Computed values

We ran LDA on GaIn$_2$AsSb$_2$ (No. 156) (at 1.5 GPa) and found that its calculated VBM–CBM gap is 0.00 eV.
We ran PBEsol on MoHf$_3$C$_4$ (No. 166) (+0.75% biaxial strain in the (0001) plane) and found that its strain perpendicular to the (0001) plane is -0.478 %.
We ran SevenNet-l3i5 (machine-learned potential) on Al$_8$Co$_3$Ni$_5$ (No. 47) and found that its B$_0$ is 164 GPa.
We ran PET-OMat-S+D3(BJ) (machine-learned potential) on AlInSc$_2$N$_4$ (No. 12) and found that its volume per atom is 10.9 Å³/atom.
We ran revPBE on ordered Sn$_{0.5}$Si$_{0.5}$O$_2$ (No. 14) (+2.4% biaxial strain in the (001) plane) and found that its calculated smallest valence-to-conduction band gap at the same k-point is 2.061 eV.
We ran WC on ordered CdS$_{0.5}$Se$_{0.5}$ (No. 8) (Cm order with 44% unlike pairs) and found that its volume per atom is 26.6 Å³/atom.
When ScBi2AlO6 (R3, #146) (biaxially strained by +3% in the (0001) plane, cell otherwise fixed) is calculated with PBEsol (remark: doubtful), the m$_h$* (harmonic average over directions) is 3.391 m_e.
We ran PBEsol on GeSb$_2$Te$_4$ (No. 166) (-1% uniaxial strain along [1-100]) and found that its a is 4.219 Å, its c-axis length is 38.92 Å, its calculated density is 6.812 g/cc, its average distance from each atom to its closest neighbor is 2.968 Å, its distance from tellurium to the closest atom in its first coordination shell is 2.929 Å and its longest Te bond length in the first coordination shell is 3.243 Å. In experiments on unstrained GeSb2Te4 (21-layer polytype, R-3m), a = 4.252, c = 41.13 Å (powder, X-ray diffraction). In experiments on unstrained GeSb2Te4 (stable, layered, R-3m), the density is 6.467 g/cm³ (calculated from lattice parameters).
We ran r²SCAN on GaInAu$_2$O$_4$ (No. 12) (-3% uniaxial strain along [001]) and found that its longest Ga bond length in the first coordination shell is 2.047 Å and its average transverse strain is 0.848 %.
We ran PBE+D3 on Al$_4$B$_3$P$_7$ (No. 8) (+1% biaxial strain in the (001) plane) (remark: doubtful) and found that its electron effective mass m* is 0.34 m_e.
We ran PBE+D3(BJ) on Ge$_3$N$_4$ (No. 159) and found that its calculated smallest valence-to-conduction band gap at the same k-point is 2.322 eV.
When L10 HgPt is calculated with PBE (remark: doubtful), the ⟨v$_F$⟩ is 9.921 10⁵ m/s.
When Ba2SnTiO6 (P4/mmm) (-1% biaxial strain in the (110) plane) is calculated with PBE, the calculated VBM–CBM gap is 1.81 eV.
We ran PBEsol on AlInO$_3$ (No. 12) (+3% uniaxial strain along [001]) and found that its electron effective mass m* is 0.28 m_e.
We ran SevenNet-l3i5 (machine-learned potential) on MgCdSn2O6 (R3) (at 8 GPa) and found that its volume per atom is 11.9 Å³/atom.
When MnCl$_2$ (No. 12) (+4.5% shear strain between [010] and [100]) is calculated with LDA (remark: doubtful), the electron effective mass m* is 1.84 m_e.
We ran r²SCAN on α-Sr2VO4 (I4/mmm) and found that its DOS within ~0.2 eV of E$_F$ is 0.297 states/eV per atom, its degree of spin polarisation around E$_F$ is 97.78 % and its maximum local spin moment is 1.004 Bohr magnetons.
We ran PBEsol on Al$_2$GaInO$_6$ (No. 146) and found that its electron effective mass m* is 0.29 m_e.
We ran MS2 on AuFeV$_6$ (No. 200) and found that its DOS within ~0.2 eV of E$_F$ is 0.992 states/eV per atom.
When TaC (No. 216) is calculated with PBEsol, the volume per atom is 13.8 Å³/atom. When TaC (Fm-3m) is measured, the volume is 11.04 Å³/atom (diffraction).
When Mo$_2$WNb (No. 225) is calculated with PBE, the frequency of the lowest Γ-point optical mode (negative values denote imaginary frequencies) is 180.7 cm⁻¹.
When double perovskite AlSr$_2$SbO$_6$ (+1.5% uniaxial strain along [110]) is calculated with PBE, the electron effective mass m* is 0.27 m_e.
When TbMn6Sn4Ge2 (P6/mmm) is calculated with PBE, the heat of formation is -0.21 eV atom⁻¹.
When MgLa2O4 (I4/mmm) (+1.6% biaxial strain in the (001) plane, other dimensions held) is calculated with PBEsol (remark: doubtful), the m$_h$* (harmonic average over directions) is 1.831 m_e.
We ran PBEsol on ZnBaAsF (No. 129) (-2.4% uniaxial strain along [100], other dimensions held) and found that its energy relative to the unstrained structure is 4.502 meV per atom and its stress along the uniaxial loading direction (positive for tension) is -2.993 GPa.
We ran PET-OMat-S+D3(BJ) (machine-learned potential) on Ti$_3$SrBa$_2$O$_9$ (No. 99) (+0.8% biaxial strain in the (001) plane) and found that its energy relative to the unstrained structure is 1.436 meV per atom and its average in-plane stress (tensile positive) is 2.268 GPa.
We ran PET-OMat-S (machine-learned potential) on B2 AuMg (Pm-3m) (+1.2% uniaxial strain along [001]) and found that its energy relative to the unstrained structure is 0.397 meV per atom and its stress along the uniaxial loading direction (positive for tension) is 0.581 GPa.
When NaBiHf2O6 (P4mm) is calculated with HSE06, the calculated VBM–CBM gap is 4.16 eV.
When InGaS2 (P63mc) is calculated with PET-OMat-S+D3(BJ) (machine-learned potential), the heat of formation is -0.63 eV atom⁻¹.
We ran MACE-MPA-0 (machine-learned potential) on HfSnSi$_2$O$_8$ (No. 47) and found that its B$_0$ is 227 GPa.
We ran WC on WNb (Cmmm) and found that its DOS within ~0.2 eV of E$_F$ is 0.602 states/eV per atom and its ⟨v$_F$⟩ is 7.749 10⁵ m/s.
When strontium hafnium nickel silicide (SrHfNi4Si4) (C2/m) is calculated with PBEsol, the a is 10.26 Å, the lattice parameter b is 3.890 Å, the c-axis length is 7.819 Å, the calculated density is 7.046 g/cc, the average distance from each atom to its closest neighbor is 2.384 Å and the conventional unit-cell parameter β is 112.1 deg.